Computed values

Al₂InP₃ in No. 156, (11-20) surface, 4.0 Å thin film
functional: DFT (PBEsol)
average nearest-neighbor distance ⟨d_NN⟩: 2.334 Å
geometric slab thickness excluding atomic radii: 2.680 Å
minimum nearest-neighbour distance: 2.296 Å

AlGaAsSb in No. 6
functional: DFT (PBEsol)
formation energy from the elements: -0.22 eV/atom

ordered Ge₀.₅Si₀.₅O₂ in No. 113, (100) surface, 8.6 Å thin film
functional: DFT (r2SCAN)
IP: 8.89 eV

ordered Mg₀.₅Zn₀.₅Te in No. 156, neutral vacancy on the Zn sublattice (site 2 of 2), 32-atom supercell
functional: DFT (PBE)
average outward breathing displacement of the defect's nearest neighbours: -0.065 Å
maximum host-atom displacement: 0.295 Å

6H-cadmium diiodide in No. 156
functional: hybrid DFT (HSE06)
calculated smallest valence-to-conduction band gap at the same k-point: 3.420 eV
observed: CdI2 (P63mc): smallest direct gap = 3.8 eV (at an unstated temperature, by optical reflectivity, on a single crystal)

Y2O2Te in I4/mmm, (100) surface, 3.9 Å film
functional: hybrid DFT (HSE06)
calculated smallest valence-to-conduction band gap at the same k-point: 2.032 eV

Ag (metallic silver), (001) film, t ≈ 10 Å, outermost Ag atoms replaced with Fe
functional: DFT (PBE)
calculated energy band gap: 0.00 eV

ZnBi in Pbca, (010) surface, 8.1 Å film
functional: WC
IP: 4.30 eV

Si2CGe in P3m1, (11-20) surface, 3.5 Å film
functional: PBEsol+D3(BJ)
IP: 4.56 eV

ZnSiN₂ (zinc silicon nitride) in No. 156, (11-20) surface, 4.6 Å thin film
functional: optB88-vdW
calculated energy band gap: 1.06 eV

rhombohedral tetraboron carbide, neutral vacancy on the B sublattice (next to 6 B), 30-atom supercell
functional: DFT (PBEsol)
average outward breathing displacement of the defect's nearest neighbours: 0.040 Å
maximum host-atom displacement: 0.166 Å

Ti₃B₂Si in No. 194, N incorporated on the B sublattice, x_N = 8.33%
functional: DFT (LDA)
DOS within ~0.4 eV of E_F: 0.540 states/eV per atom

InAlO3 in C2/m, (100) surface, 18.9 Å film
functional: SevenNet-0+D3(BJ) (machine-learned potential)
surface energy per unit area: 0.65 J/m^2

Cd4MgZn3Te8 in I-4m2
functional: PBE+rVV10L
remark: doubtful: it includes the strain energy of another functional's geometry
formation energy from the elements: -0.43 eV/atom

LuSH in No. 129, neutral vacancy on the H sublattice, 24-atom supercell
functional: DFT (r2SCAN)
average outward breathing displacement of the defect's nearest neighbours: 0.006 Å
maximum host-atom displacement: 0.067 Å

GaInO₃ in No. 161
functional: MACE-MPA-0 (machine-learned potential)
Hill shear modulus: 71.66 GPa
polycrystalline Young's modulus (Hill): 187.4 GPa
C11: 295.1 GPa
C12: 143.6 GPa
C13: 95.30 GPa
C33: 229.1 GPa

TiHf₂S₃Se₃ in No. 156, I incorporated on the Se sublattice (site 1 of 3), 1-in-12 replacement
functional: DFT (PBEsol)
remark: doubtful: it includes the strain energy of another functional's geometry
substitution energy E_sub: -0.22 eV

Zn₃CdMgS₅ in No. 160
functional: PET-OMat-S (machine-learned potential)
bulk modulus B_0: 61 GPa

TiZrC2 in P4/mmm
functional: r²SCAN+D3(BJ)-ATM
average volume per atom: 11.6 Å³ per atom

ordered W₀.₅Mo₀.₅N in No. 156, Mn incorporated on the Mo sublattice, x_Mn = 25%
functional: r²SCAN+rVV10+SOC
remark: doubtful
DOS within ~0.4 eV of E_F: 0.513 states/eV per atom

Ba3P4 in Fdd2, (010) surface, 13.8 Å film
functional: PBE+D4
IP: 2.74 eV

ordered Zr₀.₅Hf₀.₅O₂ in No. 115, neutral vacancy on the Zr sublattice, 24-atom cell, chemical potentials of the pure elements
functional: DFT (PBEsol)
ΔE_f: 16.54 eV

Bi2Te3, neutral Te vacancy (3-fold site) in a sheet, 35-atom cell
functional: hybrid DFT (HSE06)
calculated largest spacing between adjacent energy levels near the Fermi level: 0.837 eV
calculated electronic gap between occupied and empty levels: 0.837 eV

Zr4C3N in Pm-3m
functional: DFT (PBE)
DOS within ~0.4 eV of E_F: 0.217 states/eV per atom

BiSb₃SeSTe₄ in No. 8
functional: SevenNet-l3i5+D3(BJ) (machine-learned potential)
average volume per atom: 29.5 Å³ per atom

Al2B3N4P in Imm2
functional: DFT (PBE)
unit cell dimension a: 2.909 Å
unit-cell parameter b: 2.916 Å
c: 21.02 Å

NbVO₄ in No. 14, (010) surface, 9.4 Å thin film
functional: r²SCAN+D3(BJ)
remark: doubtful: it includes the strain energy of another functional's geometry
surface energy per unit area: 1.34 J/m^2

simple cubic Ge in Pm-3m, (001) surface, 13.5 Å film
functional: RPBE
E_vac − E_F: 4.10 eV
observed: Ge (diamond, Fd-3m): work function = 4.7 eV ((001) face, UPS)

NbW2 in Fmmm
functional: SevenNet-0 (machine-learned potential)
average volume per atom: 16.8 Å³ per atom

MoTaN in No. 129, (100) surface, 6.2 Å thin film
functional: DFT (r2SCAN)
E_vac − E_F: 3.84 eV

GeSiN₂O in No. 8, (010) surface, 8.9 Å thin film
functional: HSEsol
calculated smallest valence-to-conduction band gap at the same k-point: 3.453 eV

Pb₃K in No. 221
functional: DFT (PBEsol)
Drude plasma energy ħω_p averaged over directions: 6.718 eV
direction-averaged ρλ: 10.07 10⁻¹⁶ Ω m²